Simulation summary

| crystal | space group | case | method | remark | result | expt. |
|---|---|---|---|---|---|---|
| Cu3 K3 S7 Th2 | Cmcm, no. 63 | using the r²SCAN-relaxed structure | HISS | - | calculated lowest direct bandgap 2.63 eV | optical gap 2.49 eV (at an unstated temperature, by optical spectroscopy) |
| C15 CaAl<sub>2</sub> | - | - | r2SCAN+D3 | - | mean atomic volume 20.8 Å3/atom | volume 21.49 Å³/atom (diffraction) |
| rock-salt uranium nitride | - | - | PET-OMat (a learned potential that was trained on PBE), at its own relaxed structure and not DFT's | - | formation energy -1.34 eV atom⁻¹ | formation enthalpy -72.4 kcal/mol, or -1.57 eV/atom (298 K, recommended value, calorimetry) |
| silver molybdate (Ag<sub>2</sub>MoO<sub>4</sub>) | Fd-3m, no. 227 | - | PBE+U | - | highest Γ phonon frequency (with NAC) 834 1/cm | - |
| alpha-chromia | - | - | RPBE | - | highest Γ phonon frequency (with NAC) 625 1/cm | - |
| spinel-type potassium tetracyanomercurate | - | - | LDA | - | isotropic shear modulus 2.65 GPa; isotropic Young's modulus 7.63 GPa; ν (polycrystalline) 0.441; single-crystal elastic constant C11 27.2 GPa; single-crystal elastic constant C12 18.5 GPa; single-crystal elastic constant C13 18.5 GPa | - |
| marcasite-type iron diselenide | Pnnm, no. 58 | - | rev-vdW-DF2 | - | total magnetic moment per atom 0.00 μB/atom | - |
| Br5 Rb1 Sn2 | I4/mcm, no. 140 | - | GGA-PBE | - | formation energy -1.05 eV atom⁻¹ | - |
| Pb3O4 | P42/mbc | on the r2SCAN structure | LC-ωPBE | - | calculated lowest direct bandgap 6.76 eV | - |
| cubic barium stannate | - | - | AM05 | - | sound velocity, longitudinal 6.18 km/s; transverse acoustic velocity 3.64 km/s; Debye temperature θ<sub>D</sub> 498 K | longitudinal speed of sound 6.37 km/s (at 95% of full density, at room temperature, by ultrasonic pulse-echo, on a polycrystal), transverse speed of sound 3814 m/s (ceramic, 95% dense, ultrasonic pulse-echo), Debye temperature 522 K (polycrystal, 95% dense, from elastic constants, ultrasonic pulse-echo sound speeds) |
| rutile-type manganese(II) fluoride | - | - | HSE | of the electrons alone, at long wavelengths | refr. index 1.51; birefringence magnitude 0.0269 | refractive index 1.4 (single crystal, at 6000 nm), size of the birefringence 0.029 (at 632 nm) |
| α-bismuth triborate | - | - | r2SCAN+D4 | - | mean atomic volume 11.0 Å3/atom | volume 11.13 Å³/atom (diffraction) |
| cubic scandium oxide | - | - | B3LYP | - | static dielectric constant 15.7 | static permittivity 14 |
| orthorhombic perovskite samarium scandate | - | - | BLYP | - | isotropic shear modulus 78.6 GPa; isotropic Young's modulus 201 GPa; ν (polycrystalline) 0.280; single-crystal elastic constant C11 281 GPa; single-crystal elastic constant C12 106 GPa; single-crystal elastic constant C13 108 GPa | - |
| L12 ThRh<sub>3</sub> | - | - | r²SCAN | - | mean atomic volume 17.3 Å3/atom | volume 18.17 Å³/atom (diffraction) |
| I1 S1 Sc1 | Pmmn, no. 59 | lattice parameters and atomic positions from r2SCAN+rVV10 | G₀W₀@HSE06 | - | calculated electronic band gap 3.53 eV | - |
| rhodochrosite (manganese carbonate) | R-3c, no. 167 | - | r2SCAN+rVV10 | - | mean atomic volume 10.1 Å3/atom | volume 10.29 Å³/atom (295 K, diffraction) |
| Tl3CuNb2Se12 | P21/c | - | revPBE | it relaxed far from the starting structure | formation energy -0.46 eV atom⁻¹ | - |
| cesium metavanadate (CsVO<sub>3</sub>) | Pbcm, no. 57 | - | optB86b-vdW | - | formation energy -2.52 eV atom⁻¹ | - |
| cubic cadmium indium sulfide | - | - | GGA-PBE | - | formation energy -0.61 eV atom⁻¹ | - |
| calcite-type cobalt carbonate | - | - | r²SCAN | - | single-crystal elastic constant C66 73.6 GPa | - |
| B1 lithium bromide | - | - | vdW-DF-cx | - | incompressibility 28 GPa | bulk modulus 23.8 GPa (rocksalt, 293 K) |
| AlOCl | Pmmn | on the r2SCAN+rVV10 structure | RPA | - | formation energy -2.71 eV atom⁻¹ | formation enthalpy -794.8 kJ/mol, or -2.746 eV/atom (powder, 298 K, solution calorimetry) |
| ThO2 | Fm-3m | on the r2SCAN structure | LC-ωPBE | - | calculated lowest direct bandgap 11.66 eV | band gap 5.75 eV |